According to r²SCAN, Co_Hg in stannite Cu₂HgSnTe₄ (site fraction 1/4) has an a-axis length of 6.240 angstrom, a unit-cell edge length c of 12.22 angstrom, an average of the 4 shortest interatomic distances from the doping site of 2.610 angstrom and a volume change per atom of -2.197 %.
At the r²SCAN level, Sb_S (site 4 of 4) in CsCrP₂S₇ (C2) (site fraction 1/28) shows an a-axis length of 8.687 angstrom, a b-axis length of 9.665 angstrom, a unit-cell edge length c of 7.007 angstrom, an average distance from the dopant site to its nearest neighbor of 2.504 angstrom and a volume change per atom of 1.370 %.
According to r²SCAN, Ga_In (site 4 of 4) in In₄AlAsSb₄ (P1) (site fraction 1/12) has an a-axis length of 4.495 angstrom, a b-axis length of 6.349 angstrom, a unit-cell edge length c of 11.87 angstrom, an average of the 4 shortest interatomic distances from the doping site of 2.666 angstrom and a volume change per atom of -1.315 %.
According to r²SCAN, Mg3Y3IrZn2 (P-62m) has an a-axis length of 7.247 angstrom, a unit-cell edge length c of 4.388 angstrom, a crystallographic density D_x of 5.512 g/cm^3, a mean distance to the closest neighbouring atom of 2.835 angstrom and a shortest nearest-neighbor distance of 2.782 angstrom.
At the GGA-PBEsol level, Si substituting for P (site 2 of 2) in CsP2H3O6 (P-1) (1 in 4) shows an a-axis length of 7.475 angstrom, a b-axis length of 7.655 angstrom, a unit-cell edge length c of 7.818 angstrom, an average of the 3 shortest interatomic distances from the doping site of 1.604 angstrom and a volume change per atom of 1.234 %.
According to r²SCAN, C_N (site 3 of 6) in Zr₃Ti₂NbN₆ (zirconium titanium niobium nitride) (P3m1) (4.17% C doping) has an a-axis length of 3.149 angstrom, a unit-cell edge length c of 15.40 angstrom, an average of the 6 shortest interatomic distances from the doping site of 2.193 angstrom and a volume change per atom of 0.360 %.
According to r²SCAN, AgCr4AlS8 (F-43m) (remark: not the ground state) has an a-axis length of 10.10 angstrom.
At the r²SCAN level, Hg_Cd in wurtzite-stannite Cu₂CdSnS₄ (site fraction 1/4) shows an a-axis length of 7.853 angstrom, a b-axis length of 6.725 angstrom, a unit-cell edge length c of 6.436 angstrom, an average of the 4 shortest interatomic distances from the doping site of 2.576 angstrom and a volume change per atom of 0.180 %.
At the GGA-PBEsol level, Pd_Si in Fe₂Si (iron silicide) (P3̄m1) (site fraction 1/12) shows an a-axis length of 3.904 angstrom, a unit-cell edge length c of 4.795 angstrom, an average of the 8 shortest interatomic distances from the doping site of 2.477 angstrom and a volume change per atom of 1.483 %.
Experimentally, BaPd5 (P6/mmm) has a = 5.54, c = 4.33 Å (CaCu5 type, X-ray powder diffraction). At the r²SCAN level, BaPd₅ intermetallic (P6/mmm) shows an a-axis length of 5.546 angstrom and a unit-cell edge length c of 4.363 angstrom.
At the r²SCAN level, SrMg5In2 (Immm) shows an a-axis length of 4.593 angstrom, a b-axis length of 8.518 angstrom and a unit-cell edge length c of 10.91 angstrom.
According to r²SCAN, Zr_Hf (site 2 of 2) in BaHf₃N₄ (barium hafnium nitride) (P6₃/mmc) (site fraction 1/18) has an a-axis length of 3.276 angstrom, a unit-cell edge length c of 23.22 angstrom, an average of the 6 shortest interatomic distances from the doping site of 2.288 angstrom and a volume change per atom of 0.175 %.
At the HSE level, CaH₂F₄ (Fddd) shows an a-axis length of 5.579 angstrom, a b-axis length of 10.12 angstrom and a unit-cell edge length c of 10.73 angstrom.
At the HSE level, P_N in RuCd₂C₆N₆ (P3̄1m) (site fraction 1/18) shows an a-axis length of 6.493 angstrom, a unit-cell edge length c of 6.576 angstrom, an average distance from the dopant site to its nearest neighbor of 1.594 angstrom and a volume change per atom of 2.466 %.
As measured, BaGaBO3F2 (P63/m) has a = 4.907, c = 9.62 Å (single crystal, single-crystal X-ray diffraction). According to r²SCAN, BaGaBO₃F₂ (P6₃/m) has an a-axis length of 4.894 angstrom and a unit-cell edge length c of 9.576 angstrom.
At the r²SCAN level, Sr₄AuZn₃ intermetallic (Pmm2) shows an a-axis length of 4.562 angstrom, a b-axis length of 4.614 angstrom and a unit-cell edge length c of 11.73 angstrom.
At the r²SCAN level, Ga substituting for Sn (8-fold site) in Rh5Sn3 (Cmmm) (1 in 12) shows an a-axis length of 7.306 angstrom, a b-axis length of 8.387 angstrom, a unit-cell edge length c of 4.117 angstrom, an average of the 8 shortest interatomic distances from the doping site of 2.643 angstrom and a volume change per atom of -1.260 %.
When Tl2HgSnTe4 (I-42m) is measured, a = 8.397 Å. According to r²SCAN, Tl₂HgSnTe₄ (thallium mercury tin telluride) (I4̄2m) has an a-axis length of 8.626 angstrom, a unit-cell edge length c of 7.299 angstrom, a crystallographic density D_x of 7.574 g/cm^3, a mean distance to the closest neighbouring atom of 3.009 angstrom and an average distance d_avg from Tl to the 10 nearest atoms of 3.657 angstrom.
At the r²SCAN+D3(BJ) level, Se_Cl in RhTe₆Cl₃ (R3̄c) (site fraction 1/12) shows an a-axis length of 14.38 angstrom, a unit-cell edge length c of 9.755 angstrom, an average of the 2 shortest interatomic distances from the doping site of 2.641 angstrom and a volume change per atom of -0.202 %.
According to r²SCAN, In_Ga in GaAl₃N₂P₂ (P3m1) (site fraction 1/4) has an a-axis length of 3.526 angstrom, a unit-cell edge length c of 11.60 angstrom, an average of the 4 shortest interatomic distances from the doping site of 2.211 angstrom and a volume change per atom of 1.808 %.
At the r²SCAN level, Ti_Hf in HfZrV₄ intermetallic (F4̄3m) (site fraction 1/4) shows an a-axis length of 7.286 angstrom, an average of the 16 shortest interatomic distances from the doping site of 3.010 angstrom and a volume change per atom of -0.922 %.
At the r²SCAN+D3(BJ) level, Sb_S (site 2 of 3) in HfSn₂S₃Se₃ (P3m1) (site fraction 1/12) shows an a-axis length of 3.730 angstrom, a unit-cell edge length c of 18.55 angstrom, an average of the 3 shortest interatomic distances from the doping site of 2.889 angstrom and a volume change per atom of 2.108 %.
At the r²SCAN level, S_As (next to 1 Al and 3 Ga) in Ga₂Al₂AsSb₃ (Pm) (site fraction 1/4) shows an a-axis length of 8.601 angstrom, a b-axis length of 4.306 angstrom, a unit-cell edge length c of 11.91 angstrom, an average of the 4 shortest interatomic distances from the doping site of 2.515 angstrom and a volume change per atom of 0.096 %.
At the r²SCAN level, a sheet of Zr3S5Te shows an a-axis length of 6.487 angstrom and a thickness between the outermost atoms of 3.304 angstrom.
At the r²SCAN level, N substituting for C (site 3 of 5) in Nb2Si3C5 (P3m1) (1 in 20) shows an a-axis length of 3.169 angstrom, a unit-cell edge length c of 13.62 angstrom, an average of the 4 shortest interatomic distances from the doping site of 1.976 angstrom and a volume change per atom of -0.425 %.
At the r²SCAN level, Pb_In in In₂HfSiO₇ (Cm) (site fraction 1/6) shows an a-axis length of 6.650 angstrom, a b-axis length of 8.850 angstrom, a unit-cell edge length c of 5.218 angstrom, an average of the 6 shortest interatomic distances from the doping site of 2.396 angstrom and a volume change per atom of 1.377 %.
According to r²SCAN, In_Ti (site 2 of 3) in Li₂Ti₆O₁₃ (lithium titanium oxide) (C2/m) (site fraction 1/12) has an a-axis length of 15.45 angstrom, a b-axis length of 3.766 angstrom, a unit-cell edge length c of 9.201 angstrom, an average of the 6 shortest interatomic distances from the doping site of 2.173 angstrom and a volume change per atom of 1.786 %.
At the r²SCAN level, Cr_Ru in Ru₂Al₃ intermetallic (I4/mmm) (site fraction 1/10) shows an a-axis length of 3.073 angstrom, a unit-cell edge length c of 14.41 angstrom, an average of the 14 shortest interatomic distances from the doping site of 2.796 angstrom and a volume change per atom of 0.674 %.
At the GGA-PBEsol level, S_O (3-fold site) in TmC₃O₆H₃ (R3m) (16.7% S doping) shows an a-axis length of 11.25 angstrom, a unit-cell edge length c of 4.048 angstrom, an average distance from the dopant site to its nearest neighbor of 1.674 angstrom and a volume change per atom of 12.79 %.
At the r²SCAN level, Ga_Si (site 3 of 3) in Ti₃Ta₃Si₄ (titanium tantalum silicide) (C2) (site fraction 1/12) shows an a-axis length of 9.431 angstrom, a b-axis length of 9.497 angstrom, a unit-cell edge length c of 3.434 angstrom, an average of the 9 shortest interatomic distances from the doping site of 2.632 angstrom and a volume change per atom of 0.451 %.
At the r²SCAN level, Si_Ga in Y₂Ir₃Ga intermetallic (P6₃/mmc) (site fraction 1/6) shows an a-axis length of 5.531 angstrom, a unit-cell edge length c of 8.033 angstrom, an average of the 6 shortest interatomic distances from the doping site of 2.512 angstrom and a volume change per atom of -0.483 %.
At the r²SCAN level, Ge substituting for P (next to 2 Nb and 4 Ta) in TaNbAsP (P1) (1 in 12) shows an a-axis length of 3.392 angstrom, a b-axis length of 3.402 angstrom, a unit-cell edge length c of 17.55 angstrom, an average of the 6 shortest interatomic distances from the doping site of 2.611 angstrom and a volume change per atom of 0.478 %.